NaBiS$_{2}$ (#166) (+1.6% biaxial strain in the (0001) plane, other dimensions held) was studied in PBE, where its calculated band gap equals 1.32 eV. In experiments on NaBiS2 (alloy, Fm-3m), the band gap is 1.4 eV (nanostructure, optical absorption).